First-principles data

| crystal | symmetry | system | experiment | method | remark | calculated E_gap [eV] |
|---|---|---|---|---|---|---|
| wurtzite aluminium antimonide | No. 186 | - | AlSb (F-43m): band gap = 1.6 eV | WC | - | 0.9 |
| λ-manganese(IV) oxide | - | spin polarization neglected | MnO2 (β, P42/mnm): band gap = 0.26 eV | mBJ | doubtful | 0.0 |
| Ga2Al3P2As3 | No. 44 | -3% biaxial strain parallel to (100) | - | revPBE | - | 1.1 |
| lithium indium ditelluride | No. 160 | +1% biaxial strain parallel to (0001) | unstrained LiInTe2 (chalcopyrite, I-42d): band gap = 1.46 eV | mBJ | - | 0.6 |